When unstrained TaInO4 (P2/c) is measured, the highest zone-centre phonon is 829 cm⁻¹ (powder, Raman scattering). orthorhombic TaInO₄ (#65) (+2% uniaxial strain along [100]) was studied in GGA-PBEsol (remark: without LO-TO splitting), where its ω_max(Γ) equals 768 1/cm.
GeCu2O4 (C2/c) (+2.4% uniaxial strain along [100], other dimensions held) was studied in PBEsol+DMFT, where its computed band gap equals 3.37 eV.
Within r²SCAN+rVV10, trigonal TaWTiC₃ (#156) is found to have a V/N of 10.5 Å^3/atom.
orthorhombic Nb₂CSi (#31) was studied in rev-vdW-DF2, where its computed band gap equals 0.00 eV.
Sr2Cu2SSeF2 (P4mm) was studied in r²SCAN, where its static ε_r equals 12.4.
Within HSE, monoclinic Ta₂Se₃ (#11) (+1.2% biaxial strain in the (100) plane) is found to have a N(E) within ~0.2 eV of E_F of 0.286 states/eV per atom, an E(ε) − E(0) of 2.604 meV per atom and a direction-averaged in-plane stress σ_ip (positive for tension) of 1.684 GPa.
Within DFT-LDA, monoclinic VTiSi₂C₄ (#6) is found to have a V/N of 11.0 Å^3/atom.
rhombohedral Ga₄CdP₄Te (#160) was studied in PET-OMat-S+D3(BJ) (machine-learned potential), where its V/N equals 22.4 Å^3/atom.
tetragonal AlInMgTe₄ (#82) (+2% uniaxial strain along [100]) was studied in r²SCAN+SOC, where its computed band gap equals 1.59 eV.
hexagonal InPd₂Sr (#194) (+0.5% uniaxial strain along [11-20]) was studied in PET-OMat-S (machine-learned potential), where its E(ε) − E(0) equals 0.154 meV per atom and its uniaxial stress (tension positive) equals 0.399 GPa.
Within N12, monoclinic MoNb₃W₄ (#8) (+1.5% biaxial strain in the (001) plane) is found to have a V/N of 16.5 Å^3/atom.
monoclinic Cd₂Pb₄Se₃S₃ (#5) was studied in r²SCAN, where its heat of formation equals -0.67 eV/atom.
Within r²SCAN, tetragonal Zn₄Cu₆VTa (#139) (+1.2% shear strain between [110] and [001]) (remark: without LO-TO splitting) is found to have an ω_max(Γ) of 280 1/cm.
When GeBi2Te4 (R-3m) is measured, the highest zone-centre phonon is 159.8 cm⁻¹ (single crystal, 4 K, Raman scattering). rhombohedral GeBi₂Te₄ (#166) was studied in rVV10 (remark: without LO-TO splitting), where its ω_max(Γ) equals 139 1/cm.
Within DFT-LDA, tetragonal Al₂ScN₃ (#119) (-2.25% uniaxial strain along [100]) is found to have a computed band gap of 2.21 eV.
Within LDA+SOC, rhombohedral OsThH₆ (#166) is found to have a computed band gap of 1.93 eV.
In the lab, AlTi3 (P63/mmc) shows a shear modulus of 59 GPa, a Young's modulus of 145 GPa (α2), a C11 of 183.2 GPa (single crystal, rectangular parallelepiped resonance), a C12 of 89 GPa (single crystal, rectangular parallelepiped resonance), a C13 of 61.2 GPa and a C33 of 225.1 GPa (single crystal, rectangular parallelepiped resonance). Within GGA-PBEsol, D019 AlTi₃ is found to have a polycrystalline shear modulus in the Voigt-Reuss-Hill approximation of 59.85 GPa, a Hill-averaged Young's modulus of 154.3 GPa, a stiffness matrix element C11 of 196.4 GPa, a stiffness matrix element C12 of 92.61 GPa, a stiffness matrix element C13 of 69.09 GPa and a stiffness matrix element C33 of 242.2 GPa.
rhombohedral ZnBaAsI (#166) was studied in rVV10 (remark: without LO-TO splitting), where its ω_max(Γ) equals 183 1/cm.
Within r²SCAN, rhombohedral Zn₂Hg₂Cd₃Se₇ (#160) is found to have a computed minimum vertical band gap of 0.362 eV.
orthorhombic AuPtIrMn (#47) was studied in GGA-PBEsol, where its heat of formation equals 0.00 eV/atom.
B2NP (P3m1) (-1.5% biaxial strain in the (11-20) plane) was studied in PBEsol on HSE06 bands + spin-orbit coupling (remark: doubtful), where its mean mobility of electrons over crystal directions at 300 K equals 474.7 cm²/(V s), its average electron mobility in the strained plane at 300 K equals 553.2 cm²/(V s), its cross-plane electron mobility (normal to the strained plane, 300 K) equals 317.8 cm²/(V s), its Tr(μ_h)/3 at T = 300 K equals 633.6 cm²/(V s) and its hole mobility μ_h normal to the plane of strain at 300 K equals 479.7 cm²/(V s).
Within MACE-MPA-0 (machine-learned potential), orthorhombic Ag₃Pt₂Y (#44) is found to have a V/N of 18.9 Å^3/atom.
Within DFT-LDA, rhombohedral As₄Te₃ (#166) (at 1.5 GPa) (remark: without LO-TO splitting) is found to have an ω_max(Γ) of 221 1/cm.
Within PET-OMat-S (machine-learned potential), InGaNSb (Pmn21) (remark: without LO-TO splitting) is found to have an ω_max(Γ) of 512 1/cm.